Calculated properties

According to PET-MAD-S 1.6 (machine-learned potential), ZnPbP2 (space group I-42d) (remark: without LO-TO splitting) has a highest zone-center phonon frequency of 325 cm-1.
According to r²SCAN, MnRu3Ga2 (space group P-3m1) (remark: without LO-TO splitting) has a highest zone-center phonon frequency of 252 cm-1.
At the SevenNet-l3i5 (machine-learned potential) level, Li2PtO3 (space group C2/m) (remark: without LO-TO splitting) shows a highest zone-center phonon frequency of 569 cm-1.
At the HSE level, AuBiOTe (space group Cmme) (P = 3 GPa) (remark: without LO-TO splitting) shows a highest zone-center phonon frequency of 390 cm-1.
According to r²SCAN+D3(BJ), Hf2TiS2Se4 (space group P3m1) (-3% biaxial strain in the (0001) plane) (remark: without LO-TO splitting) has a highest zone-center phonon frequency of 345 cm-1.
According to HSE, LaBiO4 (space group C2/c) (remark: without LO-TO splitting) has a highest zone-center phonon frequency of 652 cm-1.
According to rev-vdW-DF2, Cs3AuI2 (space group I4/mmm) (on the lattice of Rb3AuI2) (remark: without LO-TO splitting) has a highest zone-center phonon frequency of 101 cm-1.
At the r²SCAN level, FeB (space group Cmcm) (+4.5% shear strain between [100] and [001]) (remark: without LO-TO splitting) shows a highest zone-center phonon frequency of 826 cm-1.
At the HSE12s level, hexagonal Pd2Ge (remark: without LO-TO splitting) shows a highest zone-center phonon frequency of 241 cm-1.
According to SevenNet-0 (machine-learned potential), WCrSi2C4 (space group P3m1) (remark: without LO-TO splitting) has a highest zone-center phonon frequency of 796 cm-1.
According to GGA-PBEsol, TiNbMo2 (space group Fm-3m) (remark: without LO-TO splitting) has a highest zone-center phonon frequency of 275 cm-1.
At the r²SCAN level, Zr2AgAuZn2 (space group P-6m2) (P = 5 GPa) (remark: without LO-TO splitting) shows a highest zone-center phonon frequency of 239 cm-1.
According to GGA-PBEsol, B19 TiPt (space group Pmma) (remark: without LO-TO splitting) has a highest zone-center phonon frequency of 258 cm-1.
According to GGA-PBEsol, Ba2SrH3O3Br3 (space group R3) (ε = +2% along [11-20], all other strain components zero) (remark: without LO-TO splitting) has a highest zone-center phonon frequency of 3587 cm-1.
In the lab, Cs2AgInCl6 (Fm-3m) shows a highest zone-centre phonon of 298 cm⁻¹ (powder, Raman spectroscopy). According to PBEsol+D4, elpasolite cesium silver indium chloride (remark: without LO-TO splitting) has a highest zone-center phonon frequency of 285 cm-1.
At the GGA-PBEsol level, In4PAsSb2 (space group Pmm2) (+1% (001) biaxial strain, out-of-plane dimension fixed) (remark: without LO-TO splitting) shows a highest zone-center phonon frequency of 271 cm-1.
According to MACE-MPA-0 (machine-learned potential), A15 Nb3Rh ((111) plane strained biaxially by +2%) (remark: without LO-TO splitting) has a highest zone-center phonon frequency of 237 cm-1.
At the BEEF-vdW level, TiAgCu (space group I4mm) (remark: without LO-TO splitting) shows a highest zone-center phonon frequency of 233 cm-1.
According to r²SCAN, FrLiS (space group Cmcm) (remark: without LO-TO splitting) has a highest zone-center phonon frequency of 676 cm-1.
In experiments on unstrained P (orthorhombic A17 black phosphorus, Cmce), the highest zone-centre phonon is 467 cm⁻¹ (Raman). According to r²SCAN+D3(BJ), black phosphorus (space group Cmce) (ε = -2.25% along [100], all other strain components zero) (remark: without LO-TO splitting) has a highest zone-center phonon frequency of 498 cm-1.
According to PET-OMat-S (machine-learned potential), Ta2Si3C4Ge (space group I-4m2) ((110) plane strained biaxially by -1.5%) (remark: without LO-TO splitting) has a highest zone-center phonon frequency of 736 cm-1.
At the SevenNet-0 (machine-learned potential) level, Zr3Pb (space group Cmcm) (remark: doubtful; without LO-TO splitting) shows a highest zone-center phonon frequency of 139 cm-1.
According to HSE, Cs2SrF4 (space group I4/mmm) (remark: without LO-TO splitting) has a highest zone-center phonon frequency of 346 cm-1.
At the r²SCAN level, Na2CsNbO4 (space group I-42m) (remark: without LO-TO splitting) shows a highest zone-center phonon frequency of 808 cm-1.